DFT results

compound	space group	case	functional	remark	result	measured
TlBi4Cu3W8O32	P-1, No. 2	-	HSE06	-	calculated bandgap 2.40 eV	-
intermetallic Fe2Co3Al	P-3m1, No. 164	-	r²SCAN	-	calculated density 7.68 g cm⁻³; decomposition energy ΔE_d (compound minus competing phases) -1 meV/atom; E_coh 4.85 eV atom⁻¹; D(E_F) 0.15 per eV per atom	-
Sr4Bi3	I-43d	(611) surface	PBEsol	-	specific surface energy 0.55 J/m²	-
intermetallic NaLi2Bi	Fm-3m, No. 225	-	r2SCAN+rVV10	-	calculated density 4.91 g cm⁻³; decomposition energy ΔE_d (compound minus competing phases) -17 meV/atom; E_coh 2.33 eV atom⁻¹	-
CoGe3S8F48	C2/m, No. 12	-	r2SCAN+rVV10	-	formation energy from the elements -2.02 eV atom⁻¹	-
AgCr3O8	C2/m	-	r2SCAN+rVV10	-	maximum on-site magnetic moment 2.24 μB; μ_0M 0.00 T; energy change from FM to the most stable non-FM ordering -9 meV per magnetic atom	-
TbIrPb	P-62m	-	r²SCAN	with spin-orbit coupling	decomposition energy ΔE_d (compound minus competing phases) 41 meV/atom	-
SrLaTa2O3N3	P1, No. 1	-	HSE06	-	calculated E_g (direct) 2.06 eV	-
Nb3Be3B (niobium beryllium boride)	Fd-3m, No. 227	-	r²SCAN	-	weighted surface energy γ̄ (Wulff shape) 2.30 J/m²; percentage of total facet area from the dominant form in the equilibrium morphology 39 %; Wulff shape flatness 1; elongation of the equilibrium crystal shape 1; Wulff shape sphericity Ψ 0.97; formation energy ΔE_f for a 5 nm crystallite 0.070 eV atom⁻¹	-
intermetallic Fe3Co	P6_3/mmc, No. 194	-	r²SCAN	-	total magnetic moment per atom 2.50 μB/atom	Fe0.75Co0.25 (alloy, Im-3m): saturation moment per atom 2.45 μB (magnetization)
Tl2Cu2ZrTe4	C222	(010) surface	r2SCAN+rVV10	-	VBM depth below vacuum 4.11 eV	-
AgCu3In4Se8	P1	-	r2SCAN+rVV10	-	cell volume per atom 25.0 Å³ per atom	-
ZrSnO4 (zirconium tin oxide)	P2/c, No. 13	-	derived from HSE06, and from the study of self-trapping (r2SCAN, with the carrier's self-interaction removed), with any spin-orbit correction	-	calculated E_g (incl. any SOC shift) − small electron polaron level depth 3.80 eV	-
MgAuSb (magnesium gold antimonide)	F-43m, No. 216	-	r²SCAN	-	cell volume per atom 22.6 Å³ per atom	-
CdZn2Te3 (cadmium zinc telluride)	Cc, No. 9	-	HSE06+D3	-	cell volume per atom 29.3 Å³ per atom	-
Ba2Cu2ZrSe5 (barium copper zirconium selenide)	C2/m, No. 12	-	r²SCAN	-	K_0 50 GPa	-
La6Sn3O2	I4/mmm	(001) surface	r²SCAN	on (001), N next to La, H to La and Sn	DFT-r2SCAN reaction barrier for NH3 dissociation from the adsorbed molecular precursor 1.11 eV; DFT-r2SCAN reaction barrier for NH3 dissociation starting from the free molecule and clean surface 0.28 eV; final-state energy for NH3 dissociation onto adjacent sites (r2SCAN) -0.25 eV; r2SCAN TS energy for NH3 dissociation relative to the gas-phase molecule and clean surface 0.283 eV	-
Mg2Ir5B2As	P4/mbm, No. 127	neutral vacant magnesium site, Mg-rich	r²SCAN	-	formation energy 2.28 eV	-
Mg5Pd3	I4/mcm	(321) surface	r2SCAN+rVV10	-	specific surface energy 1.19 J/m²	-
Hf10Ga3Sb3 (hafnium gallium antimonide)	Fmm2, No. 42	(100)-oriented surface	r²SCAN	-	WF 3.66 eV	-
YSc3O6	Ibca	element: O	r2SCAN, initial state alone	-	mean initial-state E_B(O 1s) 526.02 eV; site-to-site spread (max − min) of O 1s binding energies in the initial-state approximation 0.10 eV	-
Rb4In2S5 (rubidium indium sulfide)	P-1, No. 2	-	HSE06	-	calculated E_g (direct) 3.15 eV	-
NiMo17N36 (nickel molybdenum nitride)	R3m, No. 160	-	r2SCANh	the magnetic order is undecided	maximum on-site magnetic moment 1.59 μB; μ_0M 0.09 T	-
Sc2Ir5SiB2	P4/mbm, No. 127	-	r²SCAN	-	K_0 265 GPa	-